Computed values

With PET-OMAD-S (machine-learned potential), we obtain for Si2CGe [Cm, No. 8] (-1.2% [100] uniaxial strain) a volume of 15 Å3/atom. Measurements on MgGeN2 (Pna21) find a band gap of 4.28 eV (film, optical transmittance). With HSE03, we obtain for MgGeN2 [P3m1] (-0.5% biaxial strain in the (0001) plane) a calculated minimum direct band gap of 1.063 eV.